Task: estimate the r²SCAN result for PdAs2O6 (palladium metaarsenate) (space group P-31m, No. 162).
Answer: calculated band gap Eg 1.91 eV

Q: What does r2SCAN+rVV10 give for CsHg2PuBr8 (space group P-1)?
A: The calculated band gap Eg is 1.08 eV.

Task: estimate the HSE result for a random alloy of CaNi0.5Fe0.5Si2O6 (space group C2/c).
Answer: calculated band gap Eg 3.55 eV

Task: estimate the HSE result for the random-alloy phase of GdSc0.375Ga0.625O3 (space group Pnma, No. 62).
Answer: calculated band gap Eg 6.11 eV

In experiments on MgNb2O6 (Pbcn), the optical gap is 4.2 eV (single crystal, 15 K, optical absorption edge).
Q: What does r²SCAN give for MgNb2O6 (space group P42/mnm)?
A: The calculated band gap Eg is 2.62 eV.

Q: What does HSE give for the random-alloy phase of Y0.133In0.867N (space group P6_3mc, No. 186)?
A: The calculated band gap Eg is 1.17 eV.

Task: estimate the HSE result for a random alloy of La0.375Y0.625VO4 (space group I41/amd).
Answer: calculated band gap Eg 4.51 eV

Q: What does HSE give for the random-alloy phase of Te0.389Si2.611N4 (space group P6_3/m, No. 176) (remark: The cell didn't keep the structure that is given, since its atoms moved up to 1.3 Å from their sites, so its values are those of a distorted form)?
A: The calculated band gap Eg is 2.21 eV.

Task: estimate the r²SCAN result for RuMgSr2O6 (space group C2/m, No. 12).
Answer: calculated band gap Eg 0.00 eV

Q: What does HSE give for a random alloy of V1.25Ga0.75O3 (space group C2/c)?
A: The calculated band gap Eg is 2.51 eV.

Measurements on Gd2SiO5 (monoclinic, P21/c) find a band gap of 5.95 eV (single crystal).
Task: estimate the r²SCAN result for Gd2SiO5 (space group C2/c).
Answer: calculated band gap Eg 4.90 eV

Q: What does HSE give for the random-alloy phase of Gd0.25In1.75O3 (space group Ia-3, No. 206)?
A: The calculated band gap Eg is 2.85 eV.

Q: What does HSE give for a random alloy of Zr0.925Ge0.075O2 (space group P21/c)?
A: The calculated band gap Eg is 5.15 eV.

Q: What does HSE give for the random-alloy phase of In0.5Ti1.5O3 (space group R-3c, No. 167)?
A: The calculated band gap Eg is 1.87 eV.

Task: estimate the HSE result for the random-alloy phase of Mo0.143Sn0.857S2 (space group P-3m1, No. 164).
Answer: calculated band gap Eg 0.84 eV

Q: What does r²SCAN give for Rh2PrP2 (space group P4/nmm, No. 129) (remark: 4f levels left out)?
A: The calculated band gap Eg is 0.00 eV.

Q: What does HSE give for a random alloy of MgV0.5Al1.5O4 (space group I41/amd)?
A: The calculated band gap Eg is 3.21 eV.

Q: What does HSE give for the random-alloy phase of ZnGe0.75Ti0.25O3 (space group R-3, No. 148)?
A: The calculated band gap Eg is 4.74 eV.

Task: estimate the r2SCAN+U+rVV10 result for CoTl2Br2F2 (space group C2/m, No. 12).
Answer: calculated band gap Eg 2.96 eV

Task: estimate the HSE result for the random-alloy phase of LaPd0.75V0.25O3 (space group P2_1/c, No. 14) (remark: The cell didn't keep the structure that is given, since it was strained by 6%, so its values are those of a distorted form).
Answer: calculated band gap Eg 1.38 eV

Q: What does r²SCAN give for BaTeO4 (barium tellurate) (space group P2_1/c, No. 14)?
A: The calculated band gap Eg is 3.10 eV.

Task: estimate the HSE result for the random-alloy phase of Sr0.5Ba1.5In2O5 (space group Ima2, No. 46).
Answer: calculated band gap Eg 2.24 eV

Task: estimate the HSE result for a random alloy of Ni0.25Mg0.75PdF6 (space group R-3).
Answer: calculated band gap Eg 3.52 eV

Task: estimate the HSE result for the random-alloy phase of Ti0.75V0.25O2 (space group Pnma, No. 62).
Answer: calculated band gap Eg 2.60 eV